Task: estimate the r²SCAN+U result for monoclinic bismuth tungsten oxide Bi3WO7 [C2, no. 5].
Answer: maximum atomic magnetic moment μ_max 0.38 Bohr magnetons, saturation magnetisation μ_0M_s 0.00 T and FM stabilisation energy against the most favourable competing order -5 meV per magnetic atom

Task: estimate the a fit to the RPA's screening (on r²SCAN's bands) result for triclinic NbO5P [P-1, no. 2].
Answer: inverse screening length μ 1.33 Å⁻¹

Task: estimate the HSE06 hybrid DFT result for triclinic Cd6LiNa11Ge6S24 [P1, no. 1].
Answer: calculated band gap Eg 3.48 eV

Q: What does r2SCAN meta-GGA give for the (112) surface of TiO2 [P42/n] (remark: perhaps lowered by a distortion)?
A: The surface formation energy is 0.83 J/m2.
When TiO2 (rutile, P42/mnm) is measured, the mean surface energy is 2.2 J/m² (surface enthalpy).

Q: What does r2SCAN meta-GGA give for rhombohedral Mo2BO3F3 [R32, no. 155]?
A: The volume per atom is 11.2 Å³ per atom.

Q: What does r²SCAN+rVV10 give for SrY2Te4 [Cmcm]?
A: The magnetization M is 0.00 Bohr magnetons per atom.

Q: What does HSE06 hybrid DFT give for monoclinic MoMnKO4F [C2/c, no. 15]?
A: The volume per atom is 16.0 Å³ per atom.

Q: What does BEEF-vdW against the same mixture relaxed again give for tetragonal zinc beryllium telluride ZnBeTe2 [I-42d, no. 122] (compare: mixture)?
A: The BEEF-vdW energy relative to the mixture of competing phases is 10 meV per atom.

Q: What does r2SCAN meta-GGA give for monoclinic palladium gold gallium oxide Pd2AuGaO5 [C2/m, no. 12] (remark: the magnetic order is undecided)?
A: The maximum atomic magnetic moment μ_max is 0.24 Bohr magnetons, the saturation magnetisation μ_0M_s is 0.00 T, the magnitude of the spin polarisation of the Fermi-level density of states is 0.00 % and the FM stabilisation energy against the most favourable competing order is -3.4 meV per magnetic atom.

Q: What does r2SCAN meta-GGA give for tetragonal molybdenum silicide Mo9Si [P4/n, no. 85]?
A: The ΔEf is -0.06 eV/atom.

Task: estimate the r2SCAN meta-GGA result for monoclinic zirconium ruthenium oxide ZrRuO4 [P2/c, no. 13].
Answer: ΔEf -2.31 eV/atom

Q: What does r2SCAN meta-GGA give for rhombohedral cadmium thallium arsenide Cd4TlAs3 [R-3m, no. 166]?
A: The volume per atom is 26.1 Å³ per atom.

Task: estimate the r2SCAN meta-GGA result for orthorhombic zirconium titanium oxide Zr2TiO6 [Fddd, no. 70].
Answer: density ρ 4.51 g/cm^3, decomposition energy ΔEd (compound minus competing phases) 60 meV per atom and atomization energy per atom 7.22 eV/atom

Task: estimate the r²SCAN+U result for MnVO3 [Cmcm].
Answer: density ρ 3.45 g/cm^3 and decomposition energy ΔEd (compound minus competing phases) 8 meV per atom

Task: estimate the r2SCAN meta-GGA result for rhombohedral Hf-Os-Al compound Hf2Os5Al3 [R-3m, no. 166] (spin polarisation off).
Answer: G 111 GPa and tensile modulus 288 GPa

Task: estimate the r²SCAN+rVV10 result for CdOI2 [P-1].
Answer: calculated minimum direct band gap 2.65 eV

Q: What does HSE06 hybrid DFT give for rhombohedral lithium silver iron fluoride LiAg4Fe3F14 [R-3m, no. 166]?
A: The calculated minimum direct band gap is 2.19 eV.

Task: estimate the r2SCAN meta-GGA result for tetragonal yttrium molybdenum nitride YMoN2 [P4/mmm, no. 123].
Answer: magnetization M 0.00 Bohr magnetons per atom

Q: What does r2SCAN meta-GGA give for rhombohedral indium silicide In7Si2 [R-3m, no. 166]?
A: The density ρ is 5.91 g/cm^3, the decomposition energy ΔEd (compound minus competing phases) is 180 meV per atom, the atomization energy per atom is 2.72 eV/atom and the N(EF) is 0.39 per eV per atom.

Task: estimate the r²SCAN+rVV10 result for the (10-3) facet of monoclinic MoCs8As14S4 [C2, no. 5].
Answer: surface formation energy 0.14 J/m2

Task: estimate the r²SCAN+rVV10 result for tetragonal BeSiSb2 [I-42d, no. 122].
Answer: magnetization M 0.00 Bohr magnetons per atom

Task: estimate the GGA-PBEsol result for the (301) surface of Nb2V10Au3Hg [Pmmm].
Answer: surface formation energy 2.41 J/m2

Task: estimate the r2SCAN meta-GGA result for FeCo2RhPd2 [Amm2].
Answer: maximum atomic magnetic moment μ_max 3.38 Bohr magnetons, saturation magnetisation μ_0M_s 1.33 T, magnitude of the spin polarisation of the Fermi-level density of states 60 % and FM stabilisation energy against the most favourable competing order 76 meV per magnetic atom

Task: estimate the r²SCAN+rVV10 result for SnSi2O5 [P-1].
Answer: density ρ 3.79 g/cm^3, decomposition energy ΔEd (compound minus competing phases) 24 meV per atom and atomization energy per atom 6.05 eV/atom

Task: estimate the r2SCAN meta-GGA result for Ru3Ge [P63/mmc].
Answer: volume per atom 13.8 Å³ per atom

Q: What does HSE06 hybrid DFT give for orthorhombic LiSi2N3 [Cmc2_1, no. 36]?
A: The magnetization M is 0.00 Bohr magnetons per atom.

Task: estimate the r2SCAN meta-GGA result for hexagonal chromium rhodium arsenide CrRhAs [P-62m, no. 189].
Answer: volume per atom 14.9 Å³ per atom
In the lab, CrRhAs (P-62m) shows a volume of 14.58 Å³/atom (diffraction).

Q: What does r2SCAN meta-GGA give for trigonal Cr-Ni-Ga compound CrNi2Ga2 [P-3m1, no. 164]?
A: The density ρ is 7.43 g/cm^3, the decomposition energy ΔEd (compound minus competing phases) is 142 meV per atom, the atomization energy per atom is 3.87 eV/atom and the N(EF) is 0.42 per eV per atom.

Task: estimate the r2SCAN meta-GGA result for hexagonal scandium nickel phosphide ScNiP [P-6m2, no. 187].
Answer: magnetization M 0.00 Bohr magnetons per atom

Q: What does r²SCAN+D4 give for trigonal Bi2Ge2Te5?
A: The volume per atom is 31.3 Å³ per atom.

Q: What does r²SCAN+U give for triclinic chromium molybdenum oxide CrMoO5 [P-1, no. 2]?
A: The bulk modulus K is 37 GPa.

Q: What does HSE06 hybrid DFT give for trigonal lithium aluminum chloride Li6AlCl9 [P-31m, no. 162]?
A: The calculated band gap Eg is 6.33 eV.